At the r2SCAN+D4+SOC level, P_Be^× in Be1 P2 Sr2 (Cmc21, no. 36) (30-atom supercell) shows a calculated widest gap near the Fermi level of 0.502 eV and a calculated gap between filled and empty levels of 0.000 eV.
At the MS-PBEl level, the (11-20) surface of As1 Ca1 Mg2 Sb1 (P3m1, no. 156) (film 11.2 angstroms in thickness) (remark: doubtful: it includes the strain energy of another functional's geometry) shows a surface energy of 0.7 J/m2.
At the r2SCAN-L level, Ga2 S2 Te1 (R-3m, no. 166) shows a calculated band gap of 0.0 eV.
According to PBEsol, the (110) surface of VPd (Pnma) (5.9 Å film) has a density of states within about 0.2 eV of the Fermi level of 1.269 states/eV per atom, a spin polarisation near the Fermi level of 11.35 % and a largest spin moment on one atom of 1.851 μB.
At the PBEsol level, the (110) surface of Co1 Hf1 Ni1 Zr1 (Amm2, no. 38) (film 3.8 angstroms in thickness) shows a density of states within about 0.2 eV of the Fermi level of 1.095 states/eV per atom.
According to HSE06, the (010) surface of In2 P1 Sb1 (Cm, no. 8) (film 6.6 angstroms in thickness) has an ionization potential of 5.2 eV.
According to HSE06, the (010) surface of FeAl (iron monoaluminide) (Imma, no. 74) (film 8.0 angstroms in thickness) has a magnetic moment of 1.4 μB/atom.
According to HSE12, the (010) surface of Ga5P4Sb (Cm) (3.9 Å film) has a calculated band gap of 2.7 eV.
According to PET-OMat-S (machine-learned potential), MnFeB2 (Amm2) has a bulk modulus of 232 GPa.
At the HSE06 level, the (110) surface of Nb1 Sn1 Ti2 (Ama2, no. 40) (film 6.4 angstroms in thickness) (remark: doubtful: it includes the strain energy of another functional's geometry) shows a surface energy of 1.8 J/m2.
According to r2SCAN, the (100) surface of Mo1 Rh2 (Pnma, no. 62) (film 7.1 angstroms in thickness) has a mean distance to the nearest neighbour of 2.617 Å, a distance between the film's outermost nuclei of 5.402 Å and a shortest distance between two atoms of 2.567 Å.
According to r2SCAN, Ga_In^× in Ga1 In1 Mg1 Te4 (I-4, no. 82) (pure-element reservoirs, 35-atom supercell) has a formation energy of 0.2 eV.
At the r2SCAN+rVV10 level, Cd_Na in I6 La1 Na1 Tl2 (R3, no. 146) (1 of 4 replaced) (remark: doubtful: a missing or small moment may come from starting with too little spin, or none) shows a substitution energy of 2.9 eV.
At the MGGAC level, NbTaGe2Sb2 (P4mm) shows a density of states within about 0.4 eV of the Fermi level of 0.235 states/eV per atom.
At the PBEsol level, Zn_Al in Al1 Au2 Pd2 (I4/mmm, no. 139) (1 of 5 replaced) shows a substitution energy of 0.8 eV.
At the LDA level, the (010) surface of Co3 Ni2 Pt3 (Immm, no. 71) (film 9.3 angstroms in thickness) (remark: doubtful: it includes the strain energy of another functional's geometry) shows a surface energy of 3.0 J/m2.
At the TM level, Al3 Cu1 Ru1 (I4mm, no. 107) shows a density of states within about 0.4 eV of the Fermi level of 0.298 states/eV per atom.
According to AM05, Hg_In (site 3 of 4) in Al1 In2 P1 Sb2 (P3m1, no. 156) (1 of 16 replaced) (remark: doubtful: the moment doesn't fit the electron count, so bands are partly filled on this k-mesh) has a net spin moment of the cell of 0.726 μB and a largest spin moment on one atom of 0.058 μB.
At the r2SCAN level, a neutral Pt vacancy in Fe5Co7Pt2 (C2/m) (28-atom cell) (remark: doubtful: the result may have an error that comes from the set-up or the analysis) shows a mean outward shift of the defect site's first shell of neighbours of -0.056 Å.
At the r2SCAN0 level, As_Nb in LaNbO4 (lanthanum orthoniobate) (I41/a, no. 88) (1 of 10 replaced) shows a calculated widest gap near the Fermi level of 6.900 eV and a calculated gap between filled and empty levels of 6.900 eV. Experiment gives undoped LaNbO4 (monoclinic fergusonite, C2/c) a band gap of 4.35 eV (powder, UV-vis diffuse reflectance).
At the r2SCAN level, Si_Sn in Cu3Au-type Pt3Sn (x_Si = 12.5%) shows a lattice constant a of 4.008 Å, a mean distance from the doped site to its 12 nearest neighbours of 2.778 Å and a change in volume per atom of -1.269 %.
According to HSE06, Bi3 K2 Mg4 Rb2 Sb1 (I4mm, no. 107) (remark: doubtful: it includes the strain energy of another functional's geometry) has an energy of mixing from RbKMg2Bi2 and RbKMg2Sb2 in the P4mm structure of 1.272 meV/atom.
According to r2SCAN+rVV10, the (11-20) surface of C4 Cr2 Nb1 Ta1 (R-3m, no. 166) (film 6.1 angstroms in thickness) has a density of states within about 0.2 eV of the Fermi level of 0.410 states/eV per atom, a spin polarisation near the Fermi level of 60.85 % and a largest spin moment on one atom of 2.602 μB.
At the r2SCAN level, the (100) surface of Rb4GaI5 (I4) (22.5 Å film) shows a mean distance to the nearest neighbour of 3.423 Å, a distance between the film's outermost nuclei of 22.04 Å and a shortest distance between two atoms of 2.944 Å.